Calculated properties

trigonal In8Se5S3 in P3m1 by PET-OMat-S+D3(BJ) (machine-learned potential) -> formation energy -0.53 eV per atom
antiperovskite Sr3NP in Pm-3m by MACE-MPA-0 (machine-learned potential) -> formation energy -0.80 eV per atom
monoclinic Ti2SiGe in C2/m by revTPSS -> formation energy -0.62 eV per atom
tetragonal CdSnO2 in P4mm by r2SCAN (remark: doubtful: it includes the strain energy of another functional's geometry) -> formation energy -1.11 eV per atom
orthorhombic W2O3Se3 in Cmmm by PBEsol -> formation energy -0.98 eV per atom
hexagonal Cu3Pt in P-6m2 by MACE-MPA-0 (machine-learned potential) -> formation energy -0.06 eV per atom [observed: Cu3Pt (Pm-3m): formation enthalpy = -43.2 kJ/mol, or -0.112 eV per atom]
Ba3GeSe4 in P4/mmm by LDA (remark: doubtful: it includes the strain energy of another functional's geometry) -> formation energy -1.47 eV per atom
orthorhombic WTaO5 in Amm2 by r2SCAN (remark: doubtful: it includes the strain energy of another functional's geometry) -> formation energy -2.60 eV per atom
orthorhombic VHf3Si8 in C222 by PET-OMat-S (machine-learned potential) -> formation energy -0.44 eV per atom
orthorhombic Sn3Si5Ge8 in Pmm2 by PET-MAD-S 1.6 (machine-learned potential) -> formation energy 0.06 eV per atom
rhombohedral NiBiO3 in R3c, ferromagnetic order by RPBE (remark: doubtful) -> formation energy -0.80 eV per atom
cubic Ag4OS in P-43m by PBEsol -> formation energy -0.02 eV per atom